Calculations on RuZrVN$_{2}$ (R3m) with PET-OMat-S (machine-learned potential) yield a shear modulus (Hill average) of 37.52 GPa, a Young's modulus (Hill average) of 106.0 GPa, an elastic constant C11 of 289.3 GPa, an elastic constant C12 of 165.9 GPa, an elastic constant C13 of 136.5 GPa and an elastic constant C33 of 362.6 GPa.

With PBEsol+D3(BJ), we obtain for C$_{3}$H$_{6}$N$_{2}$S (P2$_{1}$/c) (at 2 GPa) a calculated smallest direct gap of 3.350 eV.

With r2SCAN, we obtain for Mg$_{7}$SnO$_{8}$ (R-3m) a hole mass (harmonic mean over directions) of 0.995 m_e.

With rev-vdW-DF2, we obtain for ZrSn2S6 (P-31c) an energy relative to the P-31m order with 67% unlike pairs of -1.221 meV/atom.

With M06-SX, we obtain for Sc4S2TeSeCl4 (Cm) a calculated band gap of 1.9 eV.

With HSE06, we obtain for SnGeCSi$_{5}$ (P222) a density of states within about 0.2 eV of the Fermi level of 0.046 states/eV per atom.

With PBEsol, we obtain for Co$_{3}$CuNi$_{4}$ (Cm) (+3% biaxial strain in the (001) plane, other dimensions held) a density of states within about 0.2 eV of the Fermi level of 1.213 states/eV per atom, a spin polarisation near the Fermi level of -72.45 %, a largest spin moment on one atom of 1.783 μB, an energy relative to the unstrained cell of 29.41 meV/atom and a mean in-plane stress, positive in tension of 13.68 GPa.

With HISS, we obtain for 1T-SiTe2 (P-3m1) (+1.2% uniaxial strain along [1-100]) a calculated band gap of 0.0 eV.

Calculations on AuBiTe (C2/c) (+0.8% biaxial strain in the (001) plane) with r2SCAN yield a calculated band gap of 0.2 eV.

Calculations on Y$_{4}$Sb$_{3}$S (Pmm2) with PET-OMAD-S (machine-learned potential) yield a formation energy of -1.3 eV per atom.

Calculations on Fe6CoNi5 (P2/m) with r2SCAN yield a net magnetic moment of 1.8 μB per atom.

With PBEsol, we obtain for Co$_{5}$Ga$_{3}$ (Cmmm) a net magnetic moment of 0.5 μB per atom.

Calculations on Ba$_{2}$ZnAsBi (Cmc2$_{1}$) with r2SCAN (remark: doubtful: it includes the strain energy of another functional's geometry) yield a formation energy of -1.0 eV per atom.

With HSE06, we obtain for Ga$_{2}$AlN$_{2}$As (P6$_{3}$mc) (remark: doubtful: it includes the strain energy of another functional's geometry) a formation energy of -0.2 eV per atom.

With PBEsol, we obtain for Zr$_{3}$GeO$_{8}$ (I-42m) a volume of 11 Å³ per atom. In experiments on it, the volume is 10.91 Å³/atom (diffraction).

With PBEsol, we obtain for CsIrS2 (P63/mmc) a mean electron effective mass of 0.38 electron masses.